DFT results

Crystal & Space group & Case & Method & Remark & Result & experimental value \\
\hline
anhydrous magnesium sulfate (MgSO4) & Pmn2_1 & V_O^{0} (site 1 of 3), 24-atom supercell & DFT-HSE06 & - & theoretical widest gap near the Fermi level 7.150 eV; theoretical gap between filled and empty levels 7.150 eV & - \\
BaSn2F5I & Pmma & Cl substituting for F (site 3 of 3), 1 in 20 & WC & - & theoretical widest gap near the Fermi level 2.364 eV; theoretical gap between filled and empty levels 2.364 eV & - \\
Ba3Tb2O5Cl2 & I4/mmm & Lu_Tb, 1 of 4 replaced & DFT-HSE06 & doubtful & theoretical widest gap near the Fermi level 3.612 eV; theoretical gap between filled and empty levels 3.612 eV & - \\
litharge (plumbous oxide) & - & Lu_Pb, 1 of 16 replaced & r²SCAN+rVV10 & - & theoretical widest gap near the Fermi level 1.459 eV; theoretical gap between filled and empty levels 0.000 eV & undoped PbO (tetragonal alpha-PbO, P4/nmm): band gap 1.9 eV (optical measurement) \\
chalcopyrite-type CuPN2 & - & Cl_N, 1 of 16 replaced & DFT-HSE06 & - & theoretical widest gap near the Fermi level 1.914 eV; theoretical gap between filled and empty levels 1.914 eV & - \\
orthorhombic calcium hafnium oxide & - & V_Hf^{0}, 40-atom supercell & DFT-HSE06 & - & theoretical widest gap near the Fermi level 3.808 eV; theoretical gap between filled and empty levels 0.708 eV; net spin moment of the cell 4 μB; largest spin moment on one atom 0.763 μB & - \\
Ba2SiSSe3 & P21/m & neutral Ba vacancy (11-fold site), 28-atom cell & DFT-HSE06 & doubtful: the run may have ended in a false, metastable or unconverged electronic or spin state & theoretical widest gap near the Fermi level 3.242 eV; theoretical gap between filled and empty levels 0.000 eV & - \\
Ag2In2GeSe6 & Cc & V_Ge^{0}, 44-atom supercell & DFT-HSE06 & - & theoretical widest gap near the Fermi level 1.168 eV; theoretical gap between filled and empty levels 1.168 eV & undoped Ag2In2GeSe6 (Cc): optical gap 1.59 eV (single crystal, 200 K) \\